AgInTe2 in I-42d | r2SCAN | V/N: 34.1 Å3/atom [measured: volume = 33.02 Å³/atom (diffraction)]
monoclinic Ce1 H5 Sr1 in No. 9 | r2SCAN | V/N: 12.7 Å3/atom